{"formula": "Pr2SeS2", "sg": "Pnma", "xc": "HSE06+D3", "average volume per atom [Å³ per atom]": 24.2}
{"formula": "Hf26Ta4Mo2C19N13", "sg": "P4/mmm", "case": "V_N (q = 0) defect, at the N-rich extreme", "xc": "DFT (r2SCAN)", "formation energy E_f [eV]": 0.91}
{"formula": "Ni2Mn2Th5N9", "sg": "Immm", "case": "(017) facet", "xc": "r²SCAN+rVV10", "surface formation energy [J/m²]": 1.81}
{"formula": "AcCo2Si2", "sg": "Pnma", "xc": "DFT (r2SCAN)", "formation energy [eV atom⁻¹]": -0.49}
{"formula": "In2S3", "sg": "Pbcn", "xc": "r²SCAN+rVV10", "average volume per atom [Å³ per atom]": 21.4, "observed": "In2S3 (R-3c): volume 21.83 Å³/atom (diffraction)"}
{"formula": "TaV2C2", "sg": "R-3m", "xc": "DFT (r2SCAN)", "density [g/cm³]": 9.21, "energy relative to competing phases [meV atom⁻¹]": 66, "cohesive energy E_c [eV atom⁻¹]": 7.10, "DOS(E_F) [per eV per atom]": 0.49}
{"formula": "Zn2NiO4", "sg": "P4122", "xc": "the study of doping limits (r²SCAN, against HSE06's band edges)", "p-type doping limit relative to the valence band maximum [eV]": 1.37, "n-type doping limit below the conduction band minimum [eV]": -0.06, "lower of the n-type and p-type doping limits [eV]": -0.06}
{"formula": "ScGa2RhO6", "sg": "P2_1/m", "case": "carriers: electrons", "xc": "HSE06 with spin-orbit coupling where it matters", "electron effective mass m* [m₀]": 1.31}
{"formula": "KCu4S3", "sg": "P4/mmm", "case": "(001) facet", "xc": "the study of adsorption in HSE06+D4 (starting from r²SCAN's structures)", "HSE06-D4 E_ad of H [eV]": 0.08, "E_ads of CH3 (HSE06+D4) [eV]": 1.16, "E_ads(H) − E_ads(CH3) (HSE06+D4) [eV]": -1.08}
{"formula": "MgIn8", "sg": "I4/mmm", "xc": "DFT (LDA)", "bulk modulus B_0 [GPa]": 50}
{"formula": "AlReO5", "sg": "P-43m", "xc": "DFT (PBEsol)", "net magnetization [Bohr magnetons per atom]": 0.00}
{"formula": "Co6NbTe3", "sg": "P2_1/m", "xc": "DFT (r2SCAN)", "formation energy [eV atom⁻¹]": 0.06}
{"formula": "Tl4WO5", "sg": "I4", "xc": "DFT (r2SCAN)", "G-modulus [GPa]": 20, "modulus of elasticity in tension [GPa]": 51}
{"formula": "LiGdMgN2", "sg": "P2/m", "xc": "DFT (r2SCAN)", "formation energy [eV atom⁻¹]": -1.12}
{"formula": "Na2MgI2Br2", "sg": "Cmmm", "xc": "r²SCAN+rVV10", "net magnetization [Bohr magnetons per atom]": 0.00}
{"formula": "MoGeSi", "sg": "Cmcm", "case": "(001) facet", "xc": "RPBE", "H adsorption energy (RPBE) [eV]": -0.10, "RPBE adsorption energy of CO [eV]": -1.65, "RPBE-calculated ΔE_ads(H) − ΔE_ads(CO) [eV]": 1.55}
{"formula": "carborundum (SiC)", "sg": "Pnma", "xc": "DFT (r2SCAN)", "electron DOS mass [m₀]": 0.62, "hole DOS mass [m₀]": 1.88, "smallest vertical gap to the next band up among states near the conduction band edge [eV]": 0.00, "electron effective mass in the lightest direction [m₀]": 0.28, "effective electron mass m_n* in the direction of largest mass [m₀]": 0.46, "energy separation between the CBM and the opposite-spin conduction band edge [eV]": 0.00, "observed": "SiC (phase not stated): electron mass 0.6 m_e"}
{"formula": "Ac5Mg2AlSi2N10", "sg": "P2_1/m", "xc": "r²SCAN+rVV10", "density [g/cm³]": 7.95, "energy relative to competing phases [meV atom⁻¹]": 15, "cohesive energy E_c [eV atom⁻¹]": 5.65}
{"formula": "Nb2Te", "sg": "P4/nmm", "xc": "r²SCAN+D4", "formation energy [eV atom⁻¹]": -0.35}
{"formula": "Sc2NiSi6", "sg": "Cmmm", "case": "(150) surface, no spin", "xc": "DFT (r2SCAN)", "surface formation energy [J/m²]": 1.50}
{"formula": "Li4HgCdSn2S8", "sg": "Pm", "xc": "hybrid DFT (HSE06)", "calculated electronic band gap [eV]": 2.80}
{"formula": "SbOF3", "sg": "P2_1/m", "xc": "r²SCAN+rVV10", "average volume per atom [Å³ per atom]": 12.9}
{"formula": "Ti3Ir2AlO", "sg": "Fd-3m", "case": "(100) facet", "xc": "DFT (PBEsol)", "surface formation energy [J/m²]": 2.48}
{"formula": "SnTa2O6", "sg": "P31m", "xc": "DFT (r2SCAN)", "net magnetization [Bohr magnetons per atom]": 0.00}
{"formula": "Cs8Pb7SnO12", "sg": "P1", "case": "gap: G0W0", "xc": "G0W0 from r²SCAN", "calculated G0W0 direct quasiparticle gap [eV]": 3.91}
{"formula": "KYZrO4", "sg": "Pmmn", "xc": "DFT (r2SCAN)", "G-modulus [GPa]": 33, "modulus of elasticity in tension [GPa]": 84}
{"formula": "Ru3IrTe6Se2", "sg": "R-3", "xc": "DFT (r2SCAN)", "average volume per atom [Å³ per atom]": 21.3}
{"formula": "HfTe4", "sg": "P2_1/m", "xc": "r²SCAN+rVV10", "calculated direct band gap [eV]": 0.43}
{"formula": "BeSn2Si2O7", "sg": "P-421m", "xc": "DFT (r2SCAN)", "remark": "without LO-TO splitting", "highest-frequency Γ mode without LO–TO splitting [cm-1]": 1055}
{"formula": "Sc9GaN9", "sg": "P4/mmm", "xc": "DFT (r2SCAN)", "formation energy [eV atom⁻¹]": -1.99}
{"formula": "ScSiTeSe2", "sg": "P-1", "xc": "hybrid DFT (HSE06)", "calculated electronic band gap [eV]": 1.64}
{"formula": "Ca2La2Mn2O9", "sg": "P321", "xc": "hybrid DFT (HSE06)", "calculated direct band gap [eV]": 4.11, "density [g/cm³]": 5.29, "energy relative to competing phases [meV atom⁻¹]": 33}